DFT (PBEsol) predicts that tetragonal SrAuCuSi2 (I-4m2) has a theoretical band gap of 0.00 eV. HSE06 hybrid DFT predicts that monoclinic Cu2HfSe3(110) surface (C2/m) (11.2 Å thick film) has a theoretical band gap of 1.73 eV. In experiments on bulk PbHfO3 (perovskite, Pbam), the band gap is 3.4 eV (optical measurement). HSEsol predicts that the (010) surface of PbHfO3 (P21/m) (6.9 Å film) has a theoretical band gap of 4.14 eV. HISS predicts that the (10-10) surface of La6IrSn2 (P-62m) (22.0 Å film) has a theoretical band gap of 0.00 eV.